Computed values

| Crystal | Symmetry | Case | experiment | Functional | Result |
|---|---|---|---|---|---|
| Cu2ZrI6 | Pc | - | - | r²SCAN+D4 | E_f -0.69 eV/atom |
| hexagonal SnRh | P6/mmm, No. 191 | - | SnRh (P213): volume 16.90 Å³/atom (diffraction) | r²SCAN | atomic volume 19.4 Å³ per atom |
| monoclinic BaAgS2O8 | C2/m, No. 12 | (100)-oriented surface | - | r²SCAN | E_ads(H2O) on a metal or metalloid ion -0.82 eV; E_ads(NH3) on a metal or metalloid ion -0.92 eV; E_ads(H2O) − E_ads(NH3) on a metal or metalloid ion 0.09 eV |
| monoclinic Ga3FeO6 | P21/m, No. 11 | - | - | r²SCAN+U | incompressibility 177 GPa |
| tetragonal Nb2Hf3Sb3 | I4cm, No. 108 | - | - | r²SCAN | G-modulus 51 GPa; modulus of elasticity 135 GPa |
| rhombohedral Sn7Co16Fe7LiP | R3m, No. 160 | - | - | r²SCAN | G-modulus 79 GPa; modulus of elasticity 206 GPa |
| rhombohedral Rh5Ge3 | R-3m, No. 166 | (10-11)-oriented surface | - | r²SCAN | E_vac − E_F 4.66 eV |
| monoclinic AlZn2Li4SbS8 | C2, No. 5 | - | - | r²SCAN+rVV10 | magnetization M 0.00 μB/atom |
| hexagonal Pd2SbTe2 | P63/mmc, No. 194 | - | - | r²SCAN+rVV10 | atomic volume 23.0 Å³ per atom |
| orthorhombic In2MgSe2S2 | Imma, No. 74 | - | - | HSE06 | calculated bandgap 1.14 eV |
| α-B2O3 | P3121, No. 152 | - | volume 9.05 Å³/atom (diffraction) | PBE0 | atomic volume 9.5 Å³ per atom |
| rhombohedral Mg27Te16Se7S4 | R3m, No. 160 | - | - | r²SCAN+rVV10 | E_f -1.21 eV/atom |
| alpha-GeSe | Pnma, No. 62 | - | - | r²SCAN | G-modulus 16 GPa; modulus of elasticity 39 GPa |
| AlSi12C12NH | P-3m1 | - | - | the single-layer tool (HSE06, on r²SCAN+rVV10's structure) | HSE06 energy gap of a single layer in vacuum 0.97 eV |
| tetragonal Ca3Ba2Cs2H8S2 | I4/mmm, No. 139 | - | - | HSE06 | calculated bandgap 3.51 eV |
| tetragonal CdBaTe2 | I4/mcm, No. 140 | - | - | r²SCAN+rVV10 | atomic volume 33.1 Å³ per atom |
| tetragonal ZnLa2SiN4 | I-4, No. 82 | - | - | HSE06 | atomic volume 13.9 Å³ per atom |
| tetragonal MnBi2O4 | P42/mbc, No. 135 | - | - | r²SCANh | calculated bandgap 1.89 eV |
| Sc3Ti3N5 | R3m | - | - | r²SCAN | calculated density 4.68 g/cc; formation energy with respect to competing phases 37 meV atom⁻¹; energy of cohesion 6.47 eV/atom; total density of states (TDOS) at E_F 0.37 per eV per atom |
| rhombohedral InKO2 | R-3m, No. 166 | (10-14)-oriented surface | - | the study of adsorption in HSE06+D4 (starting from r²SCAN's structures) | CO adsorption energy (HSE06+D4) -0.76 eV |
| rhombohedral Sn4In4Ba5Br2 | R-3m, No. 166 | - | - | r²SCAN+rVV10 | magnetization M 0.00 μB/atom |
| LiThBiTe | P-3m1 | - | - | r²SCAN+D4 | E_f -0.96 eV/atom |
| rhombohedral FeSnB2O6 | R-3, No. 148 | (01-1)-oriented surface, on: cation | - | r²SCAN+U | E_ads(H2O) on a metal or metalloid ion -0.95 eV; E_ads(NH3) on a metal or metalloid ion -1.14 eV; E_ads(H2O) − E_ads(NH3) on a metal or metalloid ion 0.19 eV |
| Ba2Sr4Al3Sb3O18 | P-3m1 | - | - | r²SCAN | G-modulus 87 GPa; modulus of elasticity 219 GPa |